Calculated properties

Formula, Space group, System, Theory, Remark, Result, lab value
ordered Sn0.4Si0.6, "R-3m, #166", -, GGA-PBEsol, -, electronic density of states near the Fermi level (within about 0.2 eV) 0.130 states/eV per atom, -
delta-niobium mononitride, -, -, GGA-PBE, -, electronic density of states near the Fermi level (within about 0.2 eV) 0.497 states/eV per atom; average Fermi velocity 8.186 10⁵ m/s, -
Sn4ZnSe5 (tin zinc selenide), "I4/mmm, #139", at 6 GPa, r²SCAN, doubtful, electronic density of states near the Fermi level (within about 0.2 eV) 0.111 states/eV per atom, -
Se3Te, "P4/mmm, #123", -0.8% uniaxial strain parallel to [001], GGA-PBEsol, doubtful, electronic density of states near the Fermi level (within about 0.2 eV) 0.496 states/eV per atom, -
Re2AgGa intermetallic, "P4/mmm, #123", -, GGA-PBE, -, electronic density of states near the Fermi level (within about 0.2 eV) 0.880 states/eV per atom; average Fermi velocity 4.386 10⁵ m/s, -
CdIn2SnO6, P-6m2, on the lattice of ZnIn2SnO6, GGA-PBE, -, electronic density of states near the Fermi level (within about 0.2 eV) 0.091 states/eV per atom, -
Heusler Ag2InLa, -, +1.5% equibiaxial strain in (110), GGA-PBE, -, electronic density of states near the Fermi level (within about 0.2 eV) 0.419 states/eV per atom; average Fermi velocity 5.918 10⁵ m/s; strain energy Es 2.724 meV per atom; mean in-plane normal stress in the tension-positive convention 1.190 GPa, -
Zr2CN, P4/mmm, "+3% uniaxial strain along [001], other dimensions held", LDA, -, electronic density of states near the Fermi level (within about 0.2 eV) 0.256 states/eV per atom; average Fermi velocity 7.909 10⁵ m/s; strain energy Es 17.25 meV per atom; axial stress under uniaxial loading (tensile positive) 14.52 GPa, -
Ni2AuSn, Fm-3m, -, rSCAN, -, electronic density of states near the Fermi level (within about 0.2 eV) 0.497 states/eV per atom; average Fermi velocity 7.099 10⁵ m/s, -
NbW3 intermetallic, "P4/mmm, #123", shear strain of +4.5% between the [100] and [001] directions, GGA-PBE, -, electronic density of states near the Fermi level (within about 0.2 eV) 0.390 states/eV per atom; average Fermi velocity 7.902 10⁵ m/s, -
ordered Hg0.75Zn0.25S0.5Se0.5, "I4/mmm, #139", -, LDA, -, electronic density of states near the Fermi level (within about 0.2 eV) 0.376 states/eV per atom, -
MnFe2PdNi2, Cm, -, GGA-PBEsol, -, electronic density of states near the Fermi level (within about 0.2 eV) 0.809 states/eV per atom; spin polarisation near the Fermi level -15.89 %; largest local spin magnetic moment μ_spin 3.277 μ_B, -
Ge2Ni3PdSi2, "Pm, #6", -, GGA-PBE, -, electronic density of states near the Fermi level (within about 0.2 eV) 0.282 states/eV per atom, -
L21 AlCo2Fe, -, -, r²SCAN, doubtful, electronic density of states near the Fermi level (within about 0.2 eV) 0.297 states/eV per atom; spin polarisation near the Fermi level 25.52 %, -
CdPbO2 (cadmium lead oxide), "P4/mmm, #123", with the lattice vectors of CdHgO2, GGA-PBE, -, electronic density of states near the Fermi level (within about 0.2 eV) 0.103 states/eV per atom, -
Ga-III, I4/mmm, -, GGA-PBEsol, -, electronic density of states near the Fermi level (within about 0.2 eV) 0.383 states/eV per atom; average Fermi velocity 16.26 10⁵ m/s, -
MgY2NiAg, Cmmm, +1.5% biaxial strain in the (100) plane, GGA-PBEsol, doubtful, electronic density of states near the Fermi level (within about 0.2 eV) 0.747 states/eV per atom, -
Br2CsHgI, "P4/mmm, #123", -, GGA-PBE, -, electronic density of states near the Fermi level (within about 0.2 eV) 0.165 states/eV per atom; Voigt–Reuss–Hill shear modulus 7.73 GPa; VRH-averaged elastic modulus E 20.64 GPa; elastic tensor component C11 32.62 GPa; elastic tensor component C12 15.87 GPa; elastic tensor component C13 13.53 GPa, -
MoRuN, I-4m2, at 12 GPa, optB88-vdW, -, electronic density of states near the Fermi level (within about 0.2 eV) 0.817 states/eV per atom, -
face-centered cubic aluminum, -, initial structure: fcc, LDA, -, electronic density of states near the Fermi level (within about 0.2 eV) 0.391 states/eV per atom; average Fermi velocity 14.51 10⁵ m/s; Voigt–Reuss–Hill shear modulus 31.38 GPa; VRH-averaged elastic modulus E 83.70 GPa; elastic tensor component C11 124.1 GPa; elastic tensor component C12 63.79 GPa, "shear modulus 25 GPa (approximate), Young's modulus 71 GPa (face-centered cubic), C11 106.8 GPa (single crystal, 300 K), C12 63 GPa (cubic, single crystal, 298 K)"
TiNbO4 (titanium niobium oxide), "P-4m2, #115", with the lattice vectors of TiGeO4, GGA-PBE, -, electronic density of states near the Fermi level (within about 0.2 eV) 0.523 states/eV per atom; spin polarisation near the Fermi level 93.66 %; largest local spin magnetic moment μ_spin 0.509 μ_B, -
cubic perovskite strontium cobaltite, -, -, vdW-DF-C09, -, electronic density of states near the Fermi level (within about 0.2 eV) 0.672 states/eV per atom; spin polarisation near the Fermi level -75.38 %; largest local spin magnetic moment μ_spin 1.778 μ_B, "ordered moment 2.1 μB (cubic perovskite, polycrystal, for Co, electrochemical synthesis)"
HfWS8, P422, -, revTPSS, -, electronic density of states near the Fermi level (within about 0.2 eV) 0.289 states/eV per atom, -
MoReSe4, P-6m2, at 1.5 GPa, GGA-PBE, -, electronic density of states near the Fermi level (within about 0.2 eV) 0.564 states/eV per atom, -
LiPbSi (lithium lead silicide), "P63/mmc, #194", -, GGA-PBE, doubtful, electronic density of states near the Fermi level (within about 0.2 eV) 0.415 states/eV per atom, -
AuITe2, "Pmma, #51", "uniaxial [010] strain of -2.4%, laterally clamped", GGA-PBEsol, doubtful, electronic density of states near the Fermi level (within about 0.2 eV) 0.103 states/eV per atom, -
PdAuSn8 intermetallic, "C222, #21", -, revTPSS, doubtful, electronic density of states near the Fermi level (within about 0.2 eV) 0.437 states/eV per atom, -
TiVO4 (titanium vanadium oxide), "Cmmm, #65", -, GGA-PBE, -, electronic density of states near the Fermi level (within about 0.2 eV) 0.465 states/eV per atom; spin polarisation near the Fermi level 99.73 %; largest local spin magnetic moment μ_spin 0.913 μ_B, -
LiPbTiH6, F-43m, +1% biaxial strain in the (001) plane, GGA-PBE, -, electronic density of states near the Fermi level (within about 0.2 eV) 0.420 states/eV per atom; largest local spin magnetic moment μ_spin 0.241 μ_B; strain energy Es 0.521 meV per atom; mean in-plane normal stress in the tension-positive convention 0.680 GPa, -
bcc tungsten, -, -, GGA-PBEsol, -, "electronic density of states near the Fermi level (within about 0.2 eV) 0.462 states/eV per atom; average Fermi velocity 8.222 10⁵ m/s; direction-averaged ωp 7.773 eV; product of resistivity and electron mean free path, averaged over directions 7.936 10⁻¹⁶ Ω m²", "plasma energy 6.4 eV; W (Im-3m): product of resistivity and mean free path 10.1 10⁻¹⁶ Ω m² (film, by Fuchs' model, Fuchs-Sondheimer fit of resistivity against thickness)"
CoNiSi2 (cobalt nickel silicide), "Pmn21, #31", +1% equibiaxial strain in (001), r²SCAN, -, electronic density of states near the Fermi level (within about 0.2 eV) 0.311 states/eV per atom, -
TiNiCuZn intermetallic, "P4mm, #99", -, AM05, -, electronic density of states near the Fermi level (within about 0.2 eV) 0.779 states/eV per atom; average Fermi velocity 2.924 10⁵ m/s, -